Computed values

FeTiSr₂O₆ (Fm3̄m, #225), +3% strain along [110], no Poisson relaxation; PBEsol (remark: doubtful); density of states N(E) averaged over approximately EF ± 0.2 eV: 0.339 states/eV per atom; spin polarisation in the vicinity of the Fermi level: -95.05 %; largest local spin magnetic moment μ_spin: 1.573 μ_B; ΔE vs. the undeformed cell: 10.01 meV atom⁻¹; uniaxial stress (tension positive): 9.455 GPa
Sn₂AgPt (P3̄m1, #164); PBE; C13: 59.03 GPa; C33: 121.7 GPa; C44: 33.31 GPa; Poisson's ratio (Voigt–Reuss–Hill average): 0.368; longitudinal sound velocity vl (polycrystalline): 3.304 km s⁻¹; S-wave velocity of the polycrystalline material: 1.512 km s⁻¹
CrCl₆ (Im3̄m, #229), at the lattice parameters of MoCl₆; r2SCAN+rVV10; magnetic moment per atom: 0.23 Bohr magnetons per atom
Y2Al3BN6 (P3m1); PBE; formation energy per atom: -0.95 eV/atom
TiSn2SiO8 (P-1); rigid-ion Morse (force field); incompressibility: 236 GPa
indium mononitride (P6̄m2, #187); PBEsol; average volume per atom: 13.1 Å³ per atom [lab value: InN (P63mc): volume 15.39 Å³/atom (diffraction)]
W₂TaO₈ (Amm2, #38), +0.8% [010] uniaxial strain; PET-OMat-S (machine-learned potential); average volume per atom: 12.3 Å³ per atom
Ti₅ZrN₆ (C2/m, #12), +1.2% [010] uniaxial strain; PET-OMAD-S (machine-learned potential); average volume per atom: 9.8 Å³ per atom